DFT results

Sn2GeSi [P3m1] ((11-20) plane strained biaxially by +0.75%) was studied in r2SCAN, where its lattice constant a equals 4.263 Å, its lattice constant c equals 7.213 Å, its density equals 4.979 g/cm³, its mean distance to the nearest neighbour equals 2.595 Å, its shortest distance from Sn to its first shell of neighbours equals 2.613 Å and its longest distance from Sn to its first shell of neighbours equals 2.743 Å. Within LAK, Sn3GeRuP4 [P1] is found to have a calculated band gap of 1.2 eV. Within SCAN+rVV10, FrYS2 [P63/mmc] is found to have a mean electron effective mass of 0.48 electron masses. Within r2SCAN, YAl3 [R-3m] is found to have an elastic constant C33 of 180.7 GPa, an elastic constant C44 of 69.25 GPa, a Poisson's ratio (Hill average) of 0.168, a longitudinal speed of sound in a polycrystal of 6.915 km/s, a transverse speed of sound in a polycrystal of 4.367 km/s and an elastic Debye temperature of 535.5 K. Sc4Fe3Ru [Im-3m] was studied in PBEsol+DMFT, where its largest lasting moment of a d shell in the paramagnet equals 0.887 μB, its largest instantaneous moment of a d shell equals 1.887 μB and its mass enhancement of the quasiparticles equals 1.773. Zr3TiPd2 [Amm2] was studied in PBEsol, where its density of states within about 0.4 eV of the Fermi level equals 0.753 states/eV per atom, its shear modulus (Hill average) equals 51.37 GPa, its Young's modulus (Hill average) equals 137.1 GPa, its highest zone-centre vibration of the computed cell equals 246.8 cm⁻¹, its energy of mixing from Zr2Pd and Ti2Pd in the I4/mmm structure equals 25.94 meV/atom and its Poisson's ratio (Hill average) equals 0.334. In8As7Sb [P-4m2] was studied in r2SCAN, where its calculated band gap equals 0.0 eV. SiSn [Pmma] (at a pressure of 4 GPa) was studied in HSE06, where its volume equals 25 Å³ per atom. Within r2SCAN, TaZrMn4 [F-43m] (same cell size and shape as HfZrMn4) is found to have a density of states within about 0.2 eV of the Fermi level of 0.597 states/eV per atom, a spin polarisation near the Fermi level of 49.59 % and a largest spin moment on one atom of 1.980 μB. ScTiSi [P4/nmm] was studied in PBEsol, where its density of states within about 0.2 eV of the Fermi level equals 0.865 states/eV per atom, its shear modulus (Hill average) equals 51.61 GPa, its Young's modulus (Hill average) equals 133.7 GPa, its elastic constant C11 equals 142.2 GPa, its elastic constant C12 equals 107.1 GPa and its elastic constant C13 equals 63.44 GPa. CuTlGeS4 [I-4] was studied in r2SCAN, where its bulk modulus equals 39 GPa. Pd3Zn [P-6m2] was studied in rSCAN, where its formation energy equals -0.3 eV per atom. Within r2SCAN, ZrNi4Au [F-43m] (remark: without LO-TO splitting) is found to have a highest zone-center phonon frequency of 365 cm⁻¹. GaAl2B2Sb5 [R3m] (under uniaxial strain of -0.5% in the [0001] direction) was studied in PBEsol, where its volume equals 24 Å³ per atom. Within r2SCAN, SrIn2Ag3 [P6/mmm] is found to have a volume of 23 Å³ per atom. Within HLE16, HfSnGe2O8 [P2/m] is found to have a hole mass (harmonic mean over directions) of 1.976 m_e. Zn2CoNi [C2/m] was studied in SevenNet-l3i5 (machine-learned potential), where its bulk modulus equals 126 GPa. AlTe [R-3m] ((0001) plane strained biaxially by +1.5%) was studied in evGW0@r2SCAN, where its calculated smallest direct gap equals 2.336 eV. Zr4CoCu [Cmmm] was studied in PBEsol, where its lowest optical phonon at the zone centre (negative if imaginary) equals 72.99 cm⁻¹. Within PBEsol+D3(BJ), Al6P5As [C222] (uniaxial ε_[010] = +2.4%, ε⊥ = 0) is found to have a calculated band gap of 1.3 eV. RbTlBa2Br6 [R3] was studied in LAK (remark: doubtful: it includes the strain energy of another functional's geometry), where its formation energy equals -2.2 eV per atom. SnGeSi4 [P3m1] was studied in PBEsol, where its bulk modulus equals 75 GPa. Within PBEsol, In2Al4P3Sb3 [P3m1] ((11-20) plane strained biaxially by -2%) is found to have an energy relative to the unstrained cell of 7.663 meV/atom and a mean in-plane stress, positive in tension of -2.337 GPa. PdAuAgIn [I-4m2] was studied in PBEsol, where its elastic Debye temperature equals 203.8 K. Within HSE06, TiCu2Ir [P4mm] (same cell size and shape as TiCu2Al) is found to have a calculated band gap of 0.0 eV. ZnS [P63mc] (at a pressure of 10 GPa) was studied in r2SCAN (remark: without LO-TO splitting), where its highest zone-center phonon frequency equals 389 cm⁻¹. As measured, ZnS (F-43m) at ambient pressure has a highest zone-centre phonon of 276.9 cm⁻¹ (inelastic neutron scattering at room temperature). Ca2ZnO3 [Immm] (same cell size and shape as Sr2ZnO3) was studied in r2SCAN (remark: without LO-TO splitting), where its highest zone-center phonon frequency equals 529 cm⁻¹. Within PBEsol, In2AsSb [P4/nmm] is found to have a bulk modulus of 43 GPa. Within sX-LDA, Mg2Si [Fm-3m] (+1% biaxial strain in the (111) plane) is found to have a calculated smallest direct gap of 1.843 eV. Measurements on unstrained Mg2Si (Fm-3m) find a smallest direct gap of 2.17 eV. W2RuPt [Pmmm] was studied in MACE-MPA-0 (machine-learned potential), where its volume equals 15 Å³ per atom. Within vdW-DF-cx, MgScAlO4 [R3m] is found to have a volume of 11 Å³ per atom. Co6Zn3Si2Ge [Cmmm] ((001) plane strained biaxially by -1%) was studied in PBEsol, where its lowest optical phonon at the zone centre (negative if imaginary) equals 138.5 cm⁻¹.